crystal, symmetry, system, functional, remark, result, experiment
Sn2Si2Ge3C, R3m, -, PET-OMAD-S (machine-learned potential), -, volume 21.3 Å3/atom, -
Ge2SSe, Pmc21, "ultrathin sheet, 2-layer", rVV10, doubtful, VBM depth below vacuum 4.83 eV, "Ge2SSe (alloy, Pnma): ionisation energy 5.6 eV (XPS)"
BN (boron nitride), P-6m2, -, DFT-LDA, -, calculated VBM–CBM gap 4.19 eV, optical gap 6.04 eV (deep-UV cryogenic micro-photoluminescence of the exciton)
Y4Pt4SnGe3, P-43m, -, DFT (PBEsol), -, electronic DOS in a window of about ±0.4 eV centered on the Fermi energy 0.937 states/eV per atom; highest phonon frequency at q = 0 for the cell used in the calculation 197.1 cm^-1, -
β-silicon nitride, P63/m, -, DFT (PBEsol), -, lattice constant a 7.625 Å; lattice parameter c 2.911 Å, "a = 7.606, c = 2.909 Å (β)"
TaMoS2Se2, P3m1, "As substituting for S (next to 3 Ta), 1 in 8", PBE+D3(BJ), -, energy of substitution 2.29 eV, -
Ag2AlInCl8, P-1, -, PET-OMat-S+D3(BJ) (machine-learned potential), -, E_f -1.25 eV/atom, -
Cd2ZnHgSSe3, Pm, -, HSE06 hybrid DFT, -, calculated VBM–CBM gap 1.27 eV, -
Be4NiSi, F-43m, "neutral Ni_Be center, periodic cell with 24 atoms", DFT (PBE), doubtful, electronic DOS in a window of about ±0.4 eV centered on the Fermi energy 0.240 states/eV per atom, -
SnGeO4, Pmn21, "Bi_Sn center, on 1 of 4 sublattice sites", DFT (PBE), -, "lattice constant a 3.123 Å; b lattice parameter 9.462 Å; lattice parameter c 4.666 Å; doped-site bond distance d_avg, averaged over the 6 nearest neighbours 2.179 Å; relative variation of the volume per atom 3.539 %", -
MgZnGe2O6, R3, "In_Mg center, on 1 of 4 sublattice sites", DFT (PBE), -, "lattice constant a 5.080 Å; lattice parameter c 14.21 Å; doped-site bond distance d_avg, averaged over the 6 nearest neighbours 2.209 Å; relative variation of the volume per atom 3.574 %", -
Pt2S2SeTe, P3m1, "neutral S-on-Pt antisite (next to 3 S and 3 Se), 24-atom cell", r2SCAN+rVV10, -, electronic DOS in a window of about ±0.4 eV centered on the Fermi energy 0.229 states/eV per atom, -